PtSiCSn (R3m) | rev-vdW-DF2 | density of states N(E) averaged over approximately EF ± 0.2 eV 0.314 states/eV per atom
Ag₃Li₂Eu (Cmmm) | PBEsol | E_f -0.23 eV/atom
cubic lanthanum cobaltate, at 10 GPa | WC (remark: doubtful) | mean atomic volume 10.4 Å³/atom [lab value: LaCoO3 (Pm-3m) at ambient pressure: volume 11.15 Å³/atom (diffraction)]
HfGe₂SiO₈ (Pm), on the lattice of HfSn2SiO8 | PBE0@PBE | calculated energy gap 3.08 eV
barium monoferrite (Fe₂BaS₄) (I4/m), +2% uniaxial strain along [100], other dimensions held | LDA | maximum local spin moment 2.569 Bohr magnetons
BeBrCl (Pbam), -2% uniaxial strain along [001] | PBE+D3(BJ) (remark: without LO-TO splitting) | ω_max(Γ) 661 cm^-1
ordered Mg₀.₅Zn₀.₅O (P3m1), +1.5% uniaxial strain along [0001] | PBEsol | ⟨ε⊥⟩ -0.464 %
VNbS₄ (P6̄m2) | PBE+D3(BJ) | mean atomic volume 17.6 Å³/atom
ordered Na₀.₆Li₀.₄F (I4/mmm) | PBEsol | E_f -2.78 eV/atom
ordered Zr₀.₅Ti₀.₅N (P4/mmm), +2.25% biaxial strain in the (100) plane, other dimensions held | vdW-DF2 | density of states N(E) averaged over approximately EF ± 0.2 eV 0.461 states/eV per atom | mean Fermi velocity ⟨vF⟩ 6.607 10⁵ m/s
In₂ScN₃ (Cmc2₁), +1% uniaxial strain along [001] | r2SCAN | longest In bond length in the first coordination shell 2.183 angstrom | ⟨ε⊥⟩ -0.314 %
Mn5Si3 (P63/mcm), +2% uniaxial strain along [11-20] | PBEsol | lattice parameter c 4.522 angstrom | mass density 6.721 g/cm³ | mean NN distance 2.288 angstrom | minimum first-shell distance around Si 2.282 angstrom | longest Si bond length in the first coordination shell 2.703 angstrom | ⟨ε⊥⟩ -0.489 % [lab value: unstrained Mn5Si3 (P63/mcm): density 6.02 g/cm³ (X-ray); unstrained Mn5Si3 (hexagonal D8_8, P63/mcm): a = 6.898, c = 4.802 Å]
Mo₃WS₃Se₅ (P3m1), +1.5% shear strain between [0001] and [1-100] | PBE+D3(BJ) (remark: doubtful: the gap is so narrow that the bands may be inverted) | average electron effective mass 0.63 m0
TaNbAsP (Imm2), +1.5% biaxial strain in the (001) plane | r2SCAN | longest Nb bond length in the first coordination shell 2.625 angstrom | out-of-plane strain normal to (001) -1.326 %
Ga₄Fe (Im3̄m) | r2SCAN (remark: doubtful) | mean atomic volume 16.7 Å³/atom
Zn₅S₂Se₂Te (R3m), +2.4% biaxial strain in the (10-10) plane | Stillinger-Weber (force field) | mean atomic volume 23.6 Å³/atom
Ba3HfSn2O9 (P4/mmm) | r2SCAN | mean atomic volume 14.2 Å³/atom
TlHClF (Ima2) | mBJ | calculated energy gap 4.08 eV
α-aluminium orthophosphate | SevenNet-l3i5 (machine-learned potential) | mean atomic volume 13.8 Å³/atom [lab value: volume 12.86 Å³/atom (diffraction)]
PbBa₂GeF₁₂ (C2/m), -4.5% uniaxial strain along [010], other dimensions held | PW91 | mh* (harmonic average over directions) 3.295 m0 | E(ε) − E(0) 8.995 meV per atom | uniaxial normal stress (compression negative) -4.479 GPa
ordered CdSe₀.₅Te₀.₅ (P3m1), +1.5% biaxial strain in the (0001) plane | PBE+D2 | calculated energy gap 0.22 eV
Au₂Na₄SbAs (Amm2) | HSE06@PBE | calculated energy gap 0.73 eV
carbon dioxide (P3₁21) | PBEsol | calculated min. direct gap 6.193 eV
ordered InAs₀.₅Sb₀.₅ (P3m1), +3% uniaxial strain along [0001] | PBE | E(ε) − E(0) 6.409 meV per atom | uniaxial normal stress (compression negative) 2.257 GPa
GaIn₂ScO₆ (R3) | MACE-MPA-0 (machine-learned potential) | mean atomic volume 12.1 Å³/atom
NbTaAl₂S₈ (C2), +3% biaxial strain in the (001) plane, other dimensions held | PBEsol | calculated min. direct gap 1.482 eV
CrV₃O₈ (Cmmm) | optB86b-vdW | magnetic moment per atom 0.42 Bohr magnetons per atom
HfZrTi2NbN5 (Imm2) | PBEsol | density of states N(E) averaged over approximately EF ± 0.2 eV 0.402 states/eV per atom
Mg4ZnCdO6 (Pm), -0.5% biaxial strain in the (001) plane | PBE | average electron effective mass 0.29 m0
cementite-type Pd₃P, -0.8% uniaxial strain along [010] | AM05 | calculated energy gap 0.00 eV [lab value: unstrained Pd3P (Fe3C type, oP16, Pnma): band gap 0 eV (a metal, no gap)]
alpha-tungsten silicide, -1.2% uniaxial strain along [001] | PET-MAD-S 1.6 (machine-learned potential) | wavenumber of the lowest-lying optical phonon at the Brillouin zone centre (negative if imaginary) 272.1 cm^-1
AlIn₃Cu₄O₈ (P2/m), -0.5% uniaxial strain along [001] | PET-OMAD-S (machine-learned potential) | mean atomic volume 12.7 Å³/atom